First-principles data

- Ru2Si (Pnma): the RPA on formation and cohesion (on PBEsol's orbitals) ACFDT-RPA formation energy -0.35 eV per atom, RPA atomization energy per atom 6.12 eV per atom
- Cu3Au-type InZr3: the RPA on formation and cohesion (on PBEsol's orbitals) (remark: from hcp Zr and fcc In) ACFDT-RPA formation energy -0.30 eV per atom
- GaLi (Fd-3m): the RPA on formation and cohesion (on PBEsol's orbitals) ACFDT-RPA formation energy -0.35 eV per atom, RPA atomization energy per atom 2.41 eV per atom; vs experiment: formation enthalpy -69 kJ/mol (by direct reaction calorimetry)
- LiPt (P-6m2): the RPA on formation and cohesion (on PBEsol's orbitals) ACFDT-RPA formation energy -0.59 eV per atom
- B1 CsH: the RPA on formation and cohesion (on PBEsol's orbitals) ACFDT-RPA formation energy -0.26 eV per atom, RPA atomization energy per atom 1.77 eV per atom; vs experiment: formation enthalpy -11.92 kcal/mol (298 K, reaction calorimetry with HCl), cohesive energy 82 kcal/mol
- Li2ZrN2 (P-3m1): the RPA on formation and cohesion (on PBE's orbitals) ACFDT-RPA formation energy -1.23 eV per atom, RPA atomization energy per atom 4.91 eV per atom
- Cu2BaS2 (I4/mmm): the RPA on formation and cohesion (on PBEsol's orbitals) ACFDT-RPA formation energy -1.13 eV per atom, RPA atomization energy per atom 3.84 eV per atom
- RuTiP (P-62m): the RPA on formation and cohesion (on PBEsol's orbitals) (remark: from hcp Ti) ACFDT-RPA formation energy -1.03 eV per atom
- SnNi2Y2 (P4/mbm): the RPA on formation and cohesion (on PBEsol's orbitals) (remark: from white Sn) ACFDT-RPA formation energy -0.63 eV per atom
- Nb2Si (I4/mcm): the RPA on formation and cohesion (on PBEsol's orbitals) ACFDT-RPA formation energy -0.59 eV per atom
- AlZnNi2 (P4/mmm): the RPA on formation and cohesion (on PBEsol's orbitals) ACFDT-RPA formation energy -0.44 eV per atom
- Rh2KP2 (I4/mmm): the RPA on formation and cohesion (on PBEsol's orbitals) ACFDT-RPA formation energy -0.69 eV per atom, RPA atomization energy per atom 4.37 eV per atom
- VNaN2 (P4/nmm): the RPA on formation and cohesion (on r2SCAN's orbitals) ACFDT-RPA formation energy -0.71 eV per atom
- NaTl-type CdLi (Fd-3m): the RPA on formation and cohesion (on PBEsol's orbitals) ACFDT-RPA formation energy -0.24 eV per atom, RPA atomization energy per atom 1.44 eV per atom
- Cu5LiSi2 (Pmm2): the RPA on formation and cohesion (on PBEsol's orbitals) ACFDT-RPA formation energy -0.11 eV per atom, RPA atomization energy per atom 3.39 eV per atom
- D022-Ga3Ti: the RPA on formation and cohesion (on PBEsol's orbitals) (remark: from hcp Ti) ACFDT-RPA formation energy -0.40 eV per atom
- Mg3Ru4Sb3 (I4/mmm): the RPA on formation and cohesion (on PBEsol's orbitals) ACFDT-RPA formation energy -0.30 eV per atom, RPA atomization energy per atom 4.12 eV per atom
- TlMg2Li (Fm-3m): the RPA on formation and cohesion (on PBEsol's orbitals) ACFDT-RPA formation energy -0.12 eV per atom, RPA atomization energy per atom 1.71 eV per atom
- Sc2MgGe2 (P4/mbm): the RPA on formation and cohesion (on PBEsol's orbitals) ACFDT-RPA formation energy -0.74 eV per atom, RPA atomization energy per atom 3.92 eV per atom
- rock-salt ZrAs: the RPA on formation and cohesion (on PBEsol's orbitals) (remark: from hcp Zr and grey As) ACFDT-RPA formation energy -1.19 eV per atom
- Nb2P5 (P2_1/m): the RPA on formation and cohesion (on PBEsol's orbitals) ACFDT-RPA formation energy -0.63 eV per atom
- YMgPt (P-62m): the RPA on formation and cohesion (on PBEsol's orbitals) ACFDT-RPA formation energy -0.98 eV per atom
- BaB4O7 (R32): the RPA on formation and cohesion (on PBEsol's orbitals) ACFDT-RPA formation energy -2.68 eV per atom, RPA atomization energy per atom 6.06 eV per atom
- monoclinic Y2O3 (C2/m): the RPA on formation and cohesion (on PBEsol's orbitals) ACFDT-RPA formation energy -3.84 eV per atom, RPA atomization energy per atom 6.89 eV per atom; vs experiment: Y2O3 (cubic, Ia-3): formation enthalpy -455.4 kcal/mol (298 K), cohesive energy 7.2726 eV per atom (0 K)
- ordered Li4Sn0.5Si0.5 (P4/m): the RPA on formation and cohesion (on r2SCAN's orbitals) (remark: from white Sn) ACFDT-RPA formation energy -0.31 eV per atom
- NbP (I4_1md): the RPA on formation and cohesion (on PBEsol's orbitals) ACFDT-RPA formation energy -1.09 eV per atom
- ZnRu2Nb (P4/mmm): the RPA on formation and cohesion (on PBEsol's orbitals) ACFDT-RPA formation energy -0.29 eV per atom
- ordered YSb0.5As0.5 (P6_3/mmc): the RPA on formation and cohesion (on PBEsol's orbitals) ACFDT-RPA formation energy -1.48 eV per atom, RPA atomization energy per atom 4.88 eV per atom
- SnAgPd2 (Fm-3m): the RPA on formation and cohesion (on PBEsol's orbitals) (remark: from white Sn) ACFDT-RPA formation energy -0.46 eV per atom
- PtAs2 (Pa-3): the RPA on formation and cohesion (on PBEsol's orbitals) ACFDT-RPA formation energy -0.59 eV per atom; vs experiment: formation enthalpy -176 kJ/mol (give or take 0.051, at 298 K, from decomposition pressures by torsion effusion)
- PtBi2 (P31m): the RPA on formation and cohesion (on PBEsol's orbitals) ACFDT-RPA formation energy -0.24 eV per atom
- ScPtAl (Pnma): the RPA on formation and cohesion (on PBEsol's orbitals) ACFDT-RPA formation energy -1.18 eV per atom